* Sn2Au3Co3 (No. 166): PBEsol volume 16.4 Å³/atom
* PtNiGeSi (Pmn21), -1.2% biaxial strain in the (001) plane: PBEsol density of states within about 0.2 eV of the Fermi level 0.276 states/eV per atom, energy relative to the unstrained cell 3.454 meV/atom, mean in-plane stress, positive in tension -3.151 GPa
* ilmenite-type GeMnO3 (R-3): PBEsol (remark: not the ground state) density 5.587 g/cm³, mean distance to the nearest neighbour 1.924 Å, lattice constant a 5.038 Å, lattice constant c 14.24 Å, mean distance from the Ge site to its 6 nearest neighbours 1.920 Å; vs measured: a = 5.013 Å (ilmenite, high-pressure phase); GeMnO3 (orthopyroxene, Pbca): density 4.777 g/cm³ (calculated from lattice constants, X-ray diffraction)
* CoTiGe (No. 189), (11-20) biaxial strain, ε = +2.4%: PBE (remark: doubtful) strain normal to the (11-20) plane -2.094 %
* TiHf4N5 (No. 139), (001) biaxial strain, ε = +0.5%: LDA volume 10.9 Å³/atom
* rock-salt lithium hydride, (001) biaxial strain, ε = +2%: PBEsol computed band gap 2.53 eV
* delafossite copper aluminum dioxide (No. 166): PET-OMAD-S (machine-learned potential) volume 9.9 Å³/atom; vs measured: volume 10.04 Å³/atom (diffraction)
* CuIrMo2 (No. 25), external pressure of 8 GPa: revPBE density of states at the Fermi level 0.675 states/eV per atom, mean Fermi velocity 4.060 10⁵ m/s
* NiFeMn2 (No. 123), (100) biaxial strain, ε = -2.25%: MACE-MPA-0 (machine-learned potential) energy relative to the unstrained cell 3.063 meV/atom, mean in-plane stress, positive in tension -1.592 GPa
* B20 manganese silicide, (001) biaxial strain, ε = -0.8%: PBEsol net magnetic moment 0.44 μB/atom; vs measured: unstrained MnSi (P213): saturation moment per atom 0.2 μB (magnetization measurement)
* zinc-blende GaN (F-43m), +1.5% biaxial strain in the (001) plane: PBE+D3(BJ) (remark: doubtful: it includes the strain energy of another functional's geometry) energy relative to the unstrained cell 7.052 meV/atom
* In2PAs (P-4m2), +1% biaxial strain in the (001) plane: GFN1-xTB (tight binding) volume 27.4 Å³/atom
* SnSi9C2 (No. 8): PBEsol density of states within about 0.4 eV of the Fermi level 0.126 states/eV per atom
* Sn4GeSe10 (No. 164): MACE-MPA-0+D3(BJ) (machine-learned potential) shear modulus (Hill average) 15.13 GPa, Young's modulus (Hill average) 38.23 GPa, elastic constant C11 89.65 GPa, elastic constant C12 30.28 GPa, elastic constant C13 10.55 GPa, elastic constant C33 22.40 GPa
* BiPt2SrP (No. 107): PET-OMat-S (machine-learned potential) lowest optical phonon at the zone centre (negative if imaginary) -82.63 cm⁻¹
* Cd2MgTe3 (No. 156), (0001) biaxial strain, ε = +1%: PBEsol lowest optical phonon at the zone centre (negative if imaginary) 24.35 cm⁻¹
* MoWCr2N4 (No. 156), (0001) biaxial strain, ε = -2%: PBE volume 9.0 Å³/atom
* GeSiO4 (No. 5): PBEsol lowest optical phonon at the zone centre (negative if imaginary) 35.85 cm⁻¹
* Al2Ni3Mn (No. 123), -2.25% uniaxial strain parallel to [100]: LDA net magnetic moment 0.67 μB/atom
* V2LiOF7 (No. 8): PBE+U lattice constant a 9.815 Å, lattice constant b 6.044 Å, lattice constant c 6.452 Å, β of the conventional cell 131.0 °
* AlRuLa2O6 (No. 123), external pressure of 5 GPa: PBEsol density of states within about 0.2 eV of the Fermi level 0.346 states/eV per atom, spin polarisation near the Fermi level -9.95 %, largest spin moment on one atom 0.199 μB
* GeSiN2O (No. 8), +3% uniaxial strain parallel to [010]: mBJ computed smallest direct gap 4.619 eV
* Y4PTe3 (Pm-3m): LDA volume 25.9 Å³/atom
* AlSc2Y3N6 (No. 156), +2.4% [11-20] uniaxial strain, lateral dimensions fixed: PBE energy relative to the unstrained cell 6.984 meV/atom, uniaxial stress, positive in tension 7.301 GPa